Simulation summary

| Compound | Space group | System | Method | V/N [Å3/atom] | experiment |
|---|---|---|---|---|---|
| triclinic Ba2V3(PF6)F18 | P1, No. 1 | - | hybrid DFT (HSE06) | 16.1 | - |
| trigonal NiGaSbS4 | P3m1, No. 156 | - | r²SCAN+rVV10 | 20.2 | - |
| tetragonal Cu2ZrO4 | I41/a, No. 88 | - | DFT (r2SCAN) | 10.2 | - |
| rhombohedral RhNbF8 | R-3m, No. 166 | - | r²SCAN+rVV10 | 11.7 | - |
| monoclinic KAl2TaO6 | C2/m, No. 12 | - | DFT (r2SCAN) | 10.9 | - |
| tetragonal Ag2PdAl | I4/mmm, No. 139 | - | DFT (r2SCAN) | 15.8 | - |
| monoclinic Cs3Sb3O8 | C2, No. 5 | spin polarization neglected | DFT (r2SCAN) | 21.2 | - |
| rhombohedral TiGeNbTe4 | R3m, No. 160 | - | r²SCAN+rVV10 | 26.7 | - |
| monoclinic MgNb2RuSe6 | P2/m, No. 10 | - | r²SCAN+rVV10 | 19.8 | - |
| LiHfPtAl | P63mc | - | DFT (r2SCAN) | 16.6 | - |
| hexagonal AlNb3O6 | P63/mcm, No. 193 | - | DFT (r2SCAN) | 10.9 | - |
| rhombohedral Y2S3 | R-3c, No. 167 | spin polarization neglected | r²SCAN+rVV10 | 25.1 | Y2S3 (P21/m): volume = 23.57 Å³/atom (293 K, diffraction) |
| IrSbTe | P213 | - | DFT (r2SCAN) | 22.3 | - |
| triclinic AlTiS3 | P-1, No. 2 | - | r²SCAN+rVV10 | 19.3 | - |
| trigonal Co2NbMoS6 | P3m1, No. 156 | - | r²SCAN+rVV10 | 16.4 | - |
| orthorhombic BCNF4 | Pnma, No. 62 | - | HSE06+D3 | 13.2 | - |